First-principles data

Calculations on Si5C [C2/m] with RPBE yield a N(E) within ~0.4 eV of E_F of 0.093 states/eV per atom. With optB88-vdW, we obtain for the (100) RhGe surface [Pnma] (5.7 Å film) (remark: doubtful: it includes the strain energy of another functional's geometry) a surface energy of 1.97 J/m^2. With LDA, we obtain for the (010) Pb2Si surface [Imm2] (13.9 Å film) (remark: doubtful: the cells may differ in a second way, such as a distortion that only some of them made, so their differences needn't come from the stated change) a work function φ of 3.90 eV. Calculations on the (100) CoAuSi2 surface [Pmn2_1] (3.5 Å film) with PBEsol yield a N(E) within ~0.2 eV of E_F of 0.418 states/eV per atom. Calculations on the (001) surface of rock-salt AlAs [Fm-3m] (5.2 Å film) with r²SCAN+D4 yield a surface energy of 0.51 J/m^2. With PET-MAD-S 1.6 (machine-learned potential), we obtain for Hf3S4 [C2/m] (remark: without LO-TO splitting) a highest Γ-point phonon frequency of 371 cm⁻¹. With PBE, we obtain for ZrNF [F-43m] (remark: doubtful: it includes the strain energy of another functional's geometry) a ΔE_f of -2.28 eV atom⁻¹. With LDA, we obtain for PdZn [R-3m] a N(E) within ~0.4 eV of E_F of 0.376 states/eV per atom. Calculations on a Ta-on-W substitution in WMoO6 [P4mm] (1 in 4) with HSE03 yield a calculated ε(lowest unoccupied) − ε(highest occupied) of 0.000 eV, a M_tot per cell of 0.997 μB and a highest spin magnetic moment among all atomic sites of 0.101 μB. With PBEsol, we obtain for V substituting for Cr in Cr3Ge [Pm-3n] (16.7% V) an a-axis lattice constant of 4.553 angstrom, an average bond length at the dopant site (14 nearest neighbors) of 2.649 angstrom and a volumetric strain based on volume per atom of 1.646 %. Calculations on a neutral Zn-site vacancy in Zn2Cd3S4Te [I-4m2] (30-atom cell, from the pure elements) with PBEsol yield a formation enthalpy of 3.34 eV. Calculations on a neutral Mo-site vacancy in MoNbN2 [P-6m2] (36-atom cell, from the pure elements) with PBEsol (remark: doubtful: it includes the strain energy of another functional's geometry) yield a formation enthalpy of -1.03 eV. Calculations on a neutral Ca-site vacancy in CsCaBr3 [P6_3/mmc] (30-atom cell) with r2SCAN (remark: doubtful: the cell's symmetry or starting geometry may have kept it from a lower structure) yield an average displacement of first-nearest-neighbor atoms away from the defect site of -0.064 angstrom and a greatest distance moved by any host atom of 0.318 angstrom. With vdW-DF-C09, we obtain for Y2Sc3InN6 [C2/m] (remark: doubtful: it includes the strain energy of another functional's geometry) a ΔE_f of -1.92 eV atom⁻¹. With r2SCAN, we obtain for TiVO4 [P1] a N(E) within ~0.4 eV of E_F of 0.278 states/eV per atom, a spin polarisation of the electronic states near the Fermi level of 99.30 % and a highest spin magnetic moment among all atomic sites of 0.787 μB. With PET-MAD-S 1.6 (machine-learned potential), we obtain for the (100) LaPd2Si2 surface [I4/mmm] (6.5 Å film) a surface energy of 1.42 J/m^2. With PBEsol, we obtain for GeSiO4 [Cmmm] an a-axis lattice constant of 6.064 angstrom, a length of lattice vector b of 6.130 angstrom and a unit-cell edge length c of 2.782 angstrom. Calculations on CdMnSe2 [R3m] with MACE-MPA-0+D3(BJ) (machine-learned potential) (remark: without LO-TO splitting) yield a highest Γ-point phonon frequency of 203 cm⁻¹. Experimentally, Ta (Im-3m) has a plasma energy of 7.2 eV (295 K, Drude fit). Calculations on bcc Ta with PBEsol yield a N(E) within ~0.4 eV of E_F of 1.274 states/eV per atom, a direction-averaged Drude plasma frequency of 9.091 eV and a product of resistivity and electron mean free path, averaged over directions of 4.132 10⁻¹⁶ Ω m². Calculations on Sc2GaAl3N6 [C2/m] with r2SCAN (remark: doubtful: it includes the strain energy of another functional's geometry) yield a ΔE_f of -1.42 eV atom⁻¹. Calculations on a free-standing 2D crystal of W3Te2S4 with PBEsol+SOC yield an ionization potential of 4.84 eV. Calculations on InAlO3 [R3c] with LDA yield an a-axis lattice constant of 5.110 angstrom, a unit-cell edge length c of 13.21 angstrom, a theoretical density of 6.332 g/cm3, an average nearest-neighbour interatomic distance of 1.920 angstrom and a shortest interatomic distance of 1.878 angstrom. With MACE-MPA-0 (machine-learned potential), we obtain for the (100) HfZrSi4 surface [Pmma] (3.7 Å film) a surface energy of 1.60 J/m^2. Calculations on the (010) GaAl3PSb3 surface [Cm] (8.5 Å film) with PBEsol yield an ionization potential of 4.97 eV. Calculations on MgAl4 [C2/m] with PBEsol yield an a-axis lattice constant of 9.653 angstrom, a length of lattice vector b of 2.870 angstrom, a unit-cell edge length c of 7.137 angstrom, a theoretical density of 2.544 g/cm3, an average nearest-neighbour interatomic distance of 2.852 angstrom and an interaxial angle β in the conventional cell of 119.2 degrees. With PBE, we obtain for the (001) tetragonal LiInO2 surface (9.5 Å film) a surface energy of 0.74 J/m^2. With SevenNet-l3i5 (machine-learned potential), we obtain for the (010) surface of nisbite (NiSb2) (12.7 Å film) a surface energy of 0.63 J/m^2. Calculations on HfVO4 [F222] with PET-OMat-S (machine-learned potential) yield a cell volume per atom of 12.8 Å³ per atom. Calculations on Ta substituting for V in V [Im-3m] (1 in 32) with LDA (remark: doubtful: it includes the strain energy of another functional's geometry) yield a substitution energy of 0.26 eV. Calculations on ScVGe2 [Pmn2_1] with LDA (remark: doubtful: it includes the strain energy of another functional's geometry) yield a ΔE_f of -0.51 eV atom⁻¹. Calculations on GeSe2 [P-3m1] with LDA yield a N(E) within ~0.4 eV of E_F of 0.331 states/eV per atom. Calculations on a neutral In vacancy in Y2GaInN4 [R-3m] (32-atom cell) with r2SCAN yield an average displacement of first-nearest-neighbor atoms away from the defect site of 0.122 angstrom and a greatest distance moved by any host atom of 0.122 angstrom.